| formula | symmetry | case | functional | remark | result | experimental value |
|---|---|---|---|---|---|---|
| RbKAuBi | P21/m | - | DD-RSH-CAM | - | computed minimum vertical band gap 1.643 eV | - |
| C₂N₂ (cyanogen) | Pbca | 1 GPa | HSE06+D3 | without LO-TO splitting | top zone-centre optical mode 2500 cm⁻¹ | C2N2 (Pbca) at ambient pressure: highest zone-centre phonon 2340 cm⁻¹ (20 K, Raman spectroscopy) |
| TiRhPdAg | Pmmm | - | HSE06 | - | computed band-gap energy 0.00 eV | - |
| Zn₄S₂SeTe | I4̄2m | - | rSCAN | - | computed band-gap energy 1.79 eV | - |
| Ti2V3Ni | R-3m | - | HSE06 | - | computed band-gap energy 0.00 eV | - |
| YAu₂Ga₃ | P6/mmm | - | PET-MAD-S 1.6 (machine-learned potential) | - | volume 18.8 Å³ per atom | - |
| tetragonal manganese mononitride | - | uniaxial [110] strain of +1.5% | HSE06 | - | magnetic moment 0.00 μB per atom | - |
| NaRhF₆ | R3̄ | - | r2SCAN | - | magnetic moment 0.25 μB per atom | - |
| Li₅HF₄ | R3̄m | ε_biax = +1% in the (0001) plane | HSE06 | - | computed band-gap energy 6.48 eV | - |
| Ta₅Mo₂ | I4/mmm | - | EAM (force field) | - | lowest optical-branch frequency at the BZ center (negative for an imaginary mode) 68.18 cm⁻¹ | - |
| YAlGe | P-62m | - | PBEsol | - | computed band-gap energy 0.00 eV | - |
| MgSc₂In | Pmmm | - | MS2 | doubtful | average Fermi velocity 2.471 10⁵ m/s | - |
| stannite Cu2ZnGeSe4 | I-42m | -1.2% uniaxial strain along [100] | PBEsol0 | - | computed minimum vertical band gap 1.551 eV; ΔE vs. the undeformed cell 0.507 meV atom⁻¹; tension-positive uniaxial stress -0.623 GPa | unstrained Cu2ZnGeSe4 (I-4): band gap 1.38 eV (powder, diffuse reflectance) |
| Sn₇C | P4̄3m | [001]–[110] shear strain: +1.5% | HSEsol | - | electronic DOS in a window of about ±0.2 eV centered on the Fermi energy 0.167 states/eV per atom; ΔE vs. the undeformed cell 0.647 meV atom⁻¹; σ_shear 0.510 GPa | - |
| cesium bismuth bromide perovskite | - | ε_biax = -1.5% in the (0001) plane | r2SCAN | - | computed minimum vertical band gap 2.921 eV | unstrained Cs3Bi2Br9 (P-3m1): band gap 2.5 eV |
| Ti₃STe₅ | P3m1 | - | rVV10 | - | elastic stiffness coefficient c33 36.93 GPa; elastic stiffness coefficient c44 12.24 GPa; Poisson's ratio (Voigt–Reuss–Hill average) 0.262 | - |